AgPt₅Sc₆ (Immm, orthorhombic) was studied in Eliashberg theory (on r²SCAN's linear response, with PBEsol's spin-orbit correction), where its Sommerfeld constant from r2SCAN with any spin-orbit coupling correction included equals 30.34 mJ/(mol K²), its superconducting transition temperature from anisotropic Eliashberg theory in r2SCAN, including any correction for spin-orbit coupling equals 2.7 K, its electron-phonon coupling strength equals 0.80, its isotropic Eliashberg T_c equals 2.4 K, its spread of the SC gap Δ(k) over the FS (r2SCAN, incl. any SOC correction) equals 49 % and its defect-free London length λ_L equals 54 nm.

AsRh₂Sn (P-6m2, hexagonal) was studied in r2SCAN, where its ΔE_f equals -0.4 eV atom⁻¹.

Within r2SCAN, a CaCuSi₂(110) slab (Cmcm, orthorhombic) is found to have a surface formation energy of 0.9 J m-2.

a Hf₂N₃Sc₂(001) slab (C2/m, monoclinic) was studied in r2SCAN, where its surface formation energy equals 1.8 J m-2.

Within r2SCAN, Dy₂Ir₃Y₂ (R-3m, rhombohedral) is found to have a ρ of 11.48 g cm⁻³, an E_compound − E_competing phases of -4 meV per atom and a DOS at the Fermi level of 0.42 per eV per atom.

Within r²SCAN+rVV10, SrSnS3 (Pnma) is found to have a max. principal κ_L (300 K, BTE, r2SCAN) of 4.08 W/m-K.

Within r2SCAN, α-CsO₄Re is found to have a net magnetic moment μ of 0.0 Bohr magnetons per atom.

AgCuSe₂ (C2/m, monoclinic) was studied in r²SCAN+rVV10, where its ρ equals 6.86 g cm⁻³, its E_compound − E_competing phases equals 12 meV per atom, its cohesive energy (E_coh) equals 3.31 eV atom⁻¹ and its DOS at the Fermi level equals 0.28 per eV per atom.

Within r²SCAN+rVV10, AgGaS₃Zn (P2₁, monoclinic) is found to have a ΔE_f of -0.7 eV atom⁻¹.

As₃Mo₂O₁₂Sb (Pm, monoclinic) was studied in strained cells' levels (r²SCAN, without spin-orbit coupling), where its CBM deformation potential E_def equals 2.4 eV.

LaIn3S6 (P21/m) was studied in AMSET without the carriers' screening of phonons (r²SCAN's bands fitted to HSE06's, with spin-orbit coupling), where its Fröhlich scattering fraction for electrons in the impurity-free crystal at 900 K equals 97 %, its best-to-worst-axis S²σ ratio at 900 K from AMSET, at the electron concentration that maximizes the best-axis S²σ equals 13.5, its AMSET-calculated best-axis power factor (PF) at 900 K, maximized over electron concentration equals 6.3 μW/(cm K²), its electrical conductivity at an electron concentration of 10¹⁹ cm⁻³ and 900 K (AMSET) equals 16 S/cm and its AMSET-calculated mobility at 900 K for an electron concentration of 10¹⁹ cm⁻³ equals 10 cm2/V·s.

Within strained cells' stresses (r²SCAN+rVV10), KNbSe₂ (P6₃/mmc, hexagonal) is found to have an AMSET input longitudinal modulus of 124 GPa.

Within r2SCAN, AlZr₅ (Cmmm, orthorhombic) is found to have a r2SCAN superconducting gap anisotropy on the Fermi surface of 14 %, a clean-limit coherence length (r2SCAN) of 17 nm, a clean-limit London penetration depth (r2SCAN) of 87 nm, a λ⟨ω²⟩ of 252.8 meV² and an ω_log (r2SCAN) of 14.2 meV.

an AlGd₃S₇Zn(10-10) slab (P6₃, hexagonal) was studied in r2SCAN, where its valence band maximum below the vacuum level equals 6.0 eV.

Sn₃Ti₅ (P6₃/mcm, hexagonal) was studied in G0W0@r²SCAN, where its hot-electron lifetime at 2 eV (G0W0) equals 2.84 fs, its electron inelastic mean free path λ at 2 eV in the G0W0 approximation equals 0.3 nm, its electron inelastic mean free path λ at 5 eV in the G0W0 approximation equals 0.3 nm, its G0W0 quasiparticle lifetime of holes 2 eV below the Fermi level equals 4.5 fs and its G0W0 hole inelastic mean free path at 2 eV equals 1.0 nm.

HfO₆Sr₄ (R-3c, rhombohedral) was studied in r2SCAN, where its mean atomic volume equals 16 Å^3/atom.

Within GW (G0W0@r²SCAN), K2Ti4O9 (C2/m) is found to have a calculated band gap of 5.3 eV. When it is measured, the band gap is 3.54 eV (optical absorption edge).

Within r2SCAN, Ca₂Na₂O₁₀Ta₃ (I4/mmm, tetragonal) is found to have a bulk modulus K of 132 GPa.

CoPZr (Pnma, orthorhombic) was studied in r²SCAN+rVV10, where its net magnetic moment μ equals 0.0 Bohr magnetons per atom.

Ag₃Ba₂Bi₄Li (P-4m2, tetragonal) was studied in PBEsol, where its bulk modulus K equals 48 GPa.

Hf₂Sn (Pnma, orthorhombic) was studied in r2SCAN, where its mean atomic volume equals 22 Å^3/atom.

Within at 0 K, r²SCAN, Ag₂GeMgS₄ (I-4, tetragonal) is found to have a max. clamped EO coefficient r_ij of 2.95 pm/V, a clamped (n³r/ε)_max with ε along the field of 4.94 pm/V and a maximum n³r (clamped) of 40.3 pm/V.

Within r²SCAN+rVV10, Bi₂Pd₂Sr (P2₁/m, monoclinic) is found to have a ρ of 9.48 g cm⁻³, an E_compound − E_competing phases of -15 meV per atom, a cohesive energy (E_coh) of 3.80 eV atom⁻¹ and a DOS at the Fermi level of 0.41 per eV per atom.

Within HSE06, AgTe₂Tm (P-3m1, trigonal) (remark: 4f levels left out) is found to have a calculated E_g (direct) of 1.99 eV and a calculated E_gap with SO coupling of 1.00 eV.